Formula, Symmetry, Functional, Mean atomic volume [Å3/atom], experimental value
ZrPt, Cmcm, r2SCAN-L, 19.3, ZrPt (Pm-3m): volume 18.13 Å³/atom (diffraction)
Y-124 (Ba2YCu4O8), -, BEEF-vdW, 14.1, "volume 13.42 Å³/atom (11 K, diffraction)"
B2 ScAl, Pm-3m, optB86b-vdW, 19.0, -
BaGa2Ge2O8, P21/c, r2SCAN+rVV10, 15.4, volume 15.61 Å³/atom (diffraction)